First-principles data

formula & space group & observed & functional & mean atomic volume [Å^3/atom] \\
\hline
orthorhombic Nb₂SbO₇F & Cmmm & - & GGA-PBEsol & 12.0 \\
orthorhombic zirconium(IV) nitride (Zr₃N₄) & Pnma & Zr3N4 (I-43d): volume = 10.94 Å³/atom (diffraction) & GAM & 12.7 \\